DFT results

Compound	Space group	System	Functional	Remark	Calculated widest gap near the Fermi level [eV]	Calculated gap between filled and empty levels [eV]	measured
LiCaSb	P4/nmm	Se substituting for Sb, under +1% of biaxial strain in the (001) plane (on the ordered crystal's own axes), 1 in 8	LDA	-	0.956	0.000	-
cubic argentous oxide	-	-	r2SCANh	-	1.119	1.119	band gap 1.2 eV (300 K)
Mg1 O6 Zn5	P3m1	point defect V_Zn^0 (site 3 of 5), 36-atom cell	r²SCAN	doubtful: the moment doesn't fit the electron count, so bands are partly filled on this k-mesh	1.381	0.000	-
As1 K1 Sn1	P6_3mc	point defect O_i^0, 24-atom cell	HSE06@PBE	-	0.864	0.864	undoped As1 K1 Sn1 (P63mc): band gap 0.65 eV (powder, diffuse reflectance)
Al1 In1 N2	I-42d	point defect V_In^0, 32-atom cell	PBEsol	-	0.326	0.000	Al0.5In0.5N (alloy, wurtzite, P63mc): optical gap 2.56 eV (film, sputtered on sapphire, degenerate n-type 10^20-10^21 cm-3, Burstein-Moss shifted)
Cd2 S3 Zn1	P3m1	-	r²SCAN	-	1.684	1.684	-
Nb1 O5 Ta1	Pm	point defect V_O^0 (next to 2 Ta), under +1% of biaxial strain in the (001) plane (on the ordered crystal's own axes), 28-atom cell	PBEsol	-	2.004	0.000	-
Cd1 Te2 Zn1	P3m1	point defect Li_Cd, under -0.5% of biaxial strain in the (0001) plane, 25% Li	PBE	-	0.883	0.000	-
Mg2 S1 Se1	I-4m2	point defect Mg_i^0, 32-atom cell	r²SCAN	-	3.034	0.000	-
Al1 As1 In1 P1	P3m1	-	PBE0@PBE	-	2.429	2.429	-
GaAl5As6	Pmm2	-	LDA	-	1.325	1.325	-
NaNbO3	R3c	-	PBEsol	-	2.901	2.901	NaNbO3 (Pbcm): band gap 3.26 eV
RbReO4	C2/c	-	AM05	doubtful: the result may owe much to the strain of another method's geometry	4.181	4.181	-
zinc-blende GaN	F-43m	Fe substituting for Ga, 1 in 16	PBEsol	-	0.874	0.874	undoped GaN (zincblende, F-43m): band gap 3.3 eV (0 K)
wurtzite aluminium nitride	-	point defect Sn_Al, 1 in 24	PBE	-	3.102	0.000	undoped AlN (2H, P63mc): band gap 6.2 eV (direct)
Al1 Cu2 In1 O4	P-3m1	point defect V_In^0, 32-atom cell	PBE	-	1.047	0.000	-